DFT-HSE06 gives V2Ni3 (I4/mmm) a cell volume per atom of 11.3 Å3/atom.
optB88-vdW predicts that post-aragonite SrCO3 (Pmmn) (remark: doubtful: it includes the strain energy of another functional's geometry) has an energy difference ΔE with respect to the R3m phase of 44.23 meV/atom.
PET-OMAD-S (machine-learned potential) predicts that NaLiBe2Sb2 (P-3m1) (+3.6% uniaxial strain along [11-20], other dimensions held) has a lowest optical-branch frequency at the BZ center (negative for an imaginary mode) of 47.38 cm^-1.
LAK gives Be₃ZnSe₄ (P-43m, #215) (P = 5 GPa) a cell volume per atom of 18.0 Å3/atom.
DFT-HSE06 gives CrCoGe (P6₃/mmc, #194) a lowest optical-branch frequency at the BZ center (negative for an imaginary mode) of 81.43 cm^-1.
r2SCAN+SOC predicts that HfScZnGa (F-43m, #216) has a density of states N(E) averaged over approximately E_F ± 0.2 eV of 0.427 states/eV per atom and a Fermi velocity averaged over the Fermi surface of 3.312 10⁵ m/s.
DFT-PBEsol gives ordered Cd₀.₇₅Hg₀.₂₅S₀.₅Se₀.₅ (R3m, #160) (biaxially strained by +1% in the (10-10) plane) (remark: doubtful: the gap is so narrow that the bands may be crossed or inverted) a calculated bandgap of 0.09 eV.
LDA+SOC predicts that hafnium tungstate (HfW₂O₈) (P-3m1, #164) (biaxially strained by -1.6% in the (0001) plane) has a calculated minimum direct energy gap of 3.465 eV.
HSE03+SOC predicts that Zr₃SSeTe₄ (P3m1, #156) (biaxially strained by +1% in the (0001) plane) has a calculated bandgap of 0.00 eV.
DFT-PBEsol predicts that AuGaTe₂ (I-42d, #122) (uniaxial strain ε = +3.6% along [110]) has a mean transverse strain ε_trans of -1.194 %.
DFT-PBEsol predicts that BaCaAuAg (F-43m, #216) (remark: without LO-TO splitting) has a highest optical phonon frequency at Γ of 142 cm^-1.
MACE-MPA-0 (machine-learned potential) predicts that BaLu2Se4 (Fd-3m) has a cell volume per atom of 33.1 Å3/atom. Experiment gives BaLu2Se4 (Pnma) a volume of 27.54 Å³/atom (293 K, diffraction).
optPBE-vdW predicts that ZrTiPd (P4/nmm, #129) (biaxially strained by +0.8% in the (001) plane) has a density of states N(E) averaged over approximately E_F ± 0.2 eV of 0.847 states/eV per atom, an E_strained − E_unstrained of 0.240 meV/atom and a ⟨σ_∥⟩ (tension positive) of 0.784 GPa.
DFT-PBEsol predicts that In₅N₂PSbAs (Cm, #8) has an E_f of 0.07 eV atom⁻¹.
DFT-r2SCAN predicts that LiBaOH (P4/nmm, #129) has a cell volume per atom of 14.6 Å3/atom.
DFT (LDA) gives ScAlB₄ (P6/mmm, #191) (m/n superlattice, m = 1, n = 1) a density of states N(E) averaged over approximately E_F ± 0.4 eV of 0.196 states/eV per atom.
PET-MAD-S 1.6 (machine-learned potential) predicts that YScAuAg (P4mm, #99) has an E_f of -0.60 eV atom⁻¹.
DFT-r2SCAN predicts that stannite-type copper cadmium tin sulphide has a unit cell dimension a of 5.582 Å, a cell length c of 10.88 Å, a mass density of 4.764 g/cm³ and an avg. NN distance r_NN of 2.356 Å. Experimentally, it has a = 5.59, c = 10.84 Å (tetragonal) and a density of 4.75 g/cm³ (tetragonal).
DFT-r2SCAN predicts that ZrNbC₂ (R-3m, #166) has a density of states N(E) averaged over approximately E_F ± 0.2 eV of 0.306 states/eV per atom, a Fermi velocity averaged over the Fermi surface of 6.652 10⁵ m/s, a direction-averaged Drude plasma frequency of 5.705 eV, an ω_p (basal plane) of 5.594 eV, an unscreened plasma frequency along c of 5.919 eV and a ρ × λ (directional average) of 10.90 10⁻¹⁶ Ω m².
rigid-ion Morse (force field) predicts that ordered Sr₁.₅Ca₀.₅SnO₄ (Pm, #6) has a cell volume per atom of 14.6 Å3/atom.
r2SCAN+rVV10 gives BaTlS₆I (P-6m2, #187) (remark: doubtful) a density of states N(E) averaged over approximately E_F ± 0.2 eV of 0.288 states/eV per atom.
DFT-HSE06 gives Sr2SiO4 (P21/m) a bulk modulus B of 65 GPa.
TASK gives ordered Cd₀.₅Hg₀.₅Se₀.₂₅Te₀.₇₅ (Pmm2, #25) a reciprocal of the direction-averaged inverse hole effective mass of 0.155 m0.
DFT-PBEsol predicts that Sr3Ti2ZrO9 (P-3m1) (-1.2% biaxial strain in the (0001) plane) has a cell volume per atom of 12.3 Å3/atom.
PBEsol+DMFT gives RhNiP (F-43m) a maximum long-time d-shell magnetic moment in the paramagnetic phase of 0.058 μ_B, a largest instantaneous d-electron local moment of 1.201 μ_B and a quasiparticle mass enhancement of 1.188.
DFT-r2SCAN predicts that MgZrCuZn (F-43m, #216) (remark: without LO-TO splitting) has a highest optical phonon frequency at Γ of 269 cm^-1.
DFT (LDA) predicts that Rb₂LaBiTe₃S (Pm, #6) has a cell volume per atom of 35.3 Å3/atom.
DFT-PBEsol gives Hf₂ZrGa₃ (Cmmm, #65) (biaxially strained by +2.25% in the (001) plane) a lowest optical-branch frequency at the BZ center (negative for an imaginary mode) of 98.30 cm^-1.
HSE12s gives MoRu₃Al₂ (P4/mmm, #123) a bulk modulus B of 254 GPa.
DFT (LDA) predicts that ZrAl2Ga (I4/mmm) has a density of states N(E) averaged over approximately E_F ± 0.2 eV of 0.301 states/eV per atom, a Fermi velocity averaged over the Fermi surface of 6.812 10⁵ m/s, a G_VRH of 87.30 GPa, a modulus of elasticity (Hill average) of 208.7 GPa, a second-order elastic constant C11 of 204.0 GPa and a second-order elastic constant C12 of 111.1 GPa.
AM05 predicts that Mn₂CoIn (P4mm, #99) (remark: doubtful) has an E_f of 0.21 eV atom⁻¹.
DFT-r2SCAN gives potassium tetrafluoroaurate(III) (KAuF₄) (I4/mcm, #140) (remark: without LO-TO splitting) a highest optical phonon frequency at Γ of 585 cm^-1.